Calculated properties

MACE-MPA-0 (machine-learned potential) gives RbFeSe2 (space group C2/c) (+1.6% biaxial strain in the (010) plane) a volume of 29 Å³/atom.
HSE06 gives Ca2CoPtN (space group P4/mmm) a second-order elastic constant C33 of 340.9 GPa, a second-order elastic constant C44 of 32.08 GPa, a Poisson's ratio (Voigt–Reuss–Hill average) of 0.280, a longitudinal sound speed in the polycrystalline material of 4.863 km s⁻¹, an aggregate shear-wave velocity V_S of 2.689 km s⁻¹ and a Debye temperature from elastic constants of 344.4 K.
r2SCAN+SOC gives NaCl-type CsF (+0.75% isotropic strain within the (001) plane) (remark: doubtful) a harmonic mean of the directional hole effective masses of 1.890 mₑ.
LDA+U gives FeP4 (iron phosphide) (space group No. 20) a volume of 14 Å³/atom. In the lab, it shows a volume of 14.13 Å³/atom (diffraction).
LDA predicts that WMoPtAl (space group F-43m) has a density of electronic states g(E) within roughly 0.2 eV on either side of the Fermi level of 0.765 states/eV per atom and an avg. Fermi velocity v_F of 3.347 10⁵ m/s.
r²SCAN gives Ti2NbAlC2 (titanium niobium aluminum carbide) (space group No. 186) a density of electronic states g(E) within roughly 0.4 eV on either side of the Fermi level of 0.326 states/eV per atom.
HSE06 gives YLuCu2Te4 (yttrium lutetium copper telluride) (space group No. 10) a volume of 28 Å³/atom.
r²SCAN gives NbCo2Zn intermetallic (space group No. 225) (+1.2% isotropic strain within the (001) plane) a volume of 13 Å³/atom.
MS-B86bl gives GeSi3 (space group No. 148) (-0.5% isotropic strain within the (0001) plane) a volume of 19 Å³/atom.
r²SCAN gives Pd2Ni2GeSi (space group No. 99) a ρλ along the c-axis of 30.03 10⁻¹⁶ Ω m².
PBEsol+DMFT gives MnSnTaS6 (space group P3m1) a maximum dynamically screened moment of a d shell in the paramagnetic state of 3.041 μ_B and a largest instantaneous d-shell moment m_inst of 3.289 μ_B.
PBE0 gives Sr2Ag2SeTeF2 (space group P4mm) a bulk modulus K of 52 GPa.
HSE06 predicts that Cu2ZnGeTe2Se2 (space group No. 1) has a calculated energy gap of 0.9 eV.
r2SCAN+rVV10 predicts that CsKSe (cesium potassium selenide) (space group No. 131) (remark: doubtful: it includes the strain energy of another functional's geometry) has an enthalpy of formation of -1.2 eV per atom.
AM05 predicts that Ni4Sn5Ge3 (space group P-43m) has a volume of 18 Å³/atom.
GFN1-xTB (tight binding) gives c-BP (-1.2% isotropic strain within the (111) plane) a total energy per atom referenced to zero strain of 4.551 meV atom⁻¹ and an average of the two in-plane principal stresses (tension taken as positive) of -5.221 GPa.